Simulation summary

When DyPtIn [P-62m] is calculated with DFT-r2SCAN, the bulk modulus is 112 GPa. We ran r2SCAN+rVV10 on the (0001) surface of Hf2S [P63/mmc] and found that its surface formation energy is 1.75 J/m2. When a neutral Vac_N center in Ti4WN5 [I4/m] is calculated with DFT-r2SCAN, the total magnetic moment change ΔM upon vacancy formation is 0.00 μB. Experimentally, Cu4Si (phase not stated) has a density of 7.53 g/cm³. We ran DFT-r2SCAN on Cu4Si [Cmcm] and found that its density ρ is 8.10 g/cm³, its energy relative to competing phases is 39 meV atom⁻¹, its cohesive energy is 4.09 eV per atom and its DOS at the Fermi level is 0.29 per eV per atom. When SnSiO3 [P2/c] is calculated with DFT-PBEsol, the net magnetization is 0.00 μB/atom. We ran DFT-r2SCAN on K3CuGeSi3 [Pmn2_1] and found that its formation enthalpy is -0.16 eV per atom. We ran DFT-r2SCAN on CuIr7O17 [P-1] and found that its bulk modulus is 225 GPa. We ran a Pourbaix diagram (r2SCAN, with tabulated energies of ions and oxides) on eringaite (Ca3Sc2Si3O12) (pH: 7) and found that its aqueous decomposition free energy ΔG_pbx at 1.23 V and pH 7 is 0.07 eV per atom, its mole fraction of constituent elements other than O and H leached or evolved as gas at 1.23 V, pH 7 is 50 % and its Pilling–Bedworth ratio for the O-containing solids formed at pH 7 and 1.23 V is 0.6. When a (010)-oriented surface of Cd5(SH)2S3BrCl [Cmc2_1] is calculated with r2SCAN+rVV10, the EA (semi-local DFT) is 4.15 eV and the ionisation energy I at the semilocal level is 6.38 eV. When Ti4VN5 [P6_3/mmc] is calculated with DFT-r2SCAN, the cell volume per atom is 9.3 Å³/atom. When LiFeO2 (cubic, Fm-3m) is measured, the density is 4.368 g/cm³ (single crystal). When LiFeO2 [Fd-3m] is calculated with r2SCAN+U, the density ρ is 4.31 g/cm³ and the energy relative to competing phases is 28 meV atom⁻¹. We ran DFT-HSE06 on NaScHf2S6 [P-31m] and found that its calculated smallest direct gap is 2.95 eV and its calculated band gap in the presence of spin-orbit coupling is 2.25 eV.